r2SCAN gives MnAl₂TiO₆ (R3, No. 146) (-0.5% equibiaxial strain in (0001)) (remark: not the ground state) an atomic volume of 9.4 Å³ per atom. r2SCAN predicts that InTe (Fm-3m) has an atomic volume of 30.2 Å³ per atom. In the lab, it shows a volume of 29.22 Å³/atom (diffraction). OFR2 gives Mg2ZnS2Se (I4mm) an atomic volume of 17.7 Å³ per atom. HISS gives TaPt₃ (Fm3̄m, No. 225) (lattice fixed to that of TaCu₃) an electronic DOS in a window of about ±0.2 eV centered on the Fermi energy of 0.534 states/eV per atom and a mean magnitude of the group velocity on the Fermi surface of 5.893 10⁵ m/s. PBEsol gives L10 FeNi (P4/mmm) (at 8 GPa) (remark: without LO-TO splitting) an ω_max(Γ) of 321 cm-1. MACE-MPA-0+D3(BJ) (machine-learned potential) predicts that POCl₃ (Pmn2₁, No. 31) (at p = 3 GPa) has an atomic volume of 23.1 Å³ per atom. MACE-MPA-0 (machine-learned potential) predicts that Ru₇Co (P6̄m2, No. 187) has a bulk elastic modulus of 322 GPa. r2SCAN predicts that Hg₂Zn₄S₂Te₃Se (Cm, No. 8) has an a of 22.04 Å, a unit-cell parameter b of 4.214 Å, a lattice parameter c of 7.283 Å, a D_calc of 6.181 g/cc, an average nearest-neighbour interatomic distance of 2.486 Å and an interaxial angle β in the conventional cell of 109.2 deg. HSE06 predicts that Pb₄Sn₃S₆Se (Cm, No. 8) (uniaxially strained by +2% along [010]) (remark: doubtful: the cell may not be fully relaxed) has an a of 13.93 Å, a lattice parameter c of 12.61 Å, a shortest Pb–X distance (X in the first shell) of 2.797 Å, a longest Pb bond length in the first coordination shell of 3.212 Å and a mean ε_trans of -0.626 %. LDA gives BaAgGa2 (Cmcm) an electronic DOS in a window of about ±0.2 eV centered on the Fermi energy of 0.481 states/eV per atom. GW (G₀W₀@r2SCAN) gives Pb₄SnS₅ (R3̄m, No. 166) (shear strain of +2.25% between the [112̄0] and [11̄00] directions) a theoretical band gap of 0.29 eV. As measured, unstrained Pb0.8Sn0.2S (alloy, Pnma) has a band gap of 1.22 eV (295 K, diffuse reflectance). GAM gives Gd₃Pt₂In₃ (P6̄2m, No. 189) (remark: doubtful: it includes the strain energy of another functional's geometry) a formation energy per atom of -0.55 eV atom⁻¹.